Crystal; Symmetry; System; Method; Remark; Result; experimental value
Cd4Mg2Se3STe2; C2, No. 5; -; r²SCAN; -; ΔHf -0.90 eV per atom; -
Li2AgPSe4; I-42m, No. 121; -; r²SCAN; -; "relative permittivity εr (electronic contribution, averaged over directions) 5.903; n_avg (long-wavelength limit, mean over directions) 2.430"; -
CdHgZnS3; P3m1, No. 156; -; r²SCAN; -; ΔHf -0.65 eV per atom; -
InSc; P4/mmm, No. 123; -; PBEsol; doubtful; mean Fermi velocity ⟨vF⟩ 2.911 10⁵ m/s; -
BaNbBiO6; P312; -; r²SCAN; -; "mass per unit volume 5.940 g/cm^3; average nearest-neighbor distance ⟨dNN⟩ 2.096 Å; lattice parameter a 5.521 Å; unit-cell edge length c 5.668 Å; avg. NN distance at the Nb site (6 neighbors) 2.002 Å"; -
Rb3ScCl6; R-3, No. 148; -; r²SCAN; -; atomic volume 33.1 Å3/atom; Rb3ScCl6 (Fm-3m): volume 30.52 Å³/atom (293 K, diffraction)
ScInW2N6; Pm, No. 6; -3% biaxial (100) strain at constant perpendicular cell length; SevenNet-0 (machine-learned potential); -; "elastic strain energy 15.16 meV atom⁻¹; mean in-plane normal stress in the tension-positive convention -6.038 GPa"; -
Fe2Zn2OSe3; C222; -; PBEsol; -; ΔHf -0.43 eV per atom; -
NaLi2BiCl6; R3, No. 146; -; AM05; -; atomic volume 24.0 Å3/atom; -
TaPt2; Cmcm, No. 63; -; PBEsol; -; distance from Pt to its farthest first-shell neighbor 3.117 Å; -
Sn2GeSi; Pmm2; -0.75% biaxial strain in the (001) plane; r2SCAN-L; -; atomic volume 27.7 Å3/atom; -
W2NiAl3; R-3m, No. 166; -; EAM (force field); "doubtful: it relaxed to a cell whose proportions differ from the given one's by over 8%; without LO-TO splitting"; highest-frequency Γ mode without LO–TO splitting 467 cm⁻¹; -
Ca2IrNi; R3m, No. 160; -; r2SCAN+D3(BJ); -; lowest optical phonon frequency at Γ (imaginary shown as negative) 129.1 cm⁻¹; -
CdCN2; R-3m, No. 166; +3.6% shear, axes [11-20] and [1-100]; HSE06; -; theoretical band gap 3.59 eV; -
ordered ZrSb0.5P0.5; P63/mmc, No. 194; -; HSE06; -; ΔHf -1.32 eV per atom; -
GaAlWO6; P-31c, No. 163; -; r2SCAN+D3(BJ); -; atomic volume 9.8 Å3/atom; -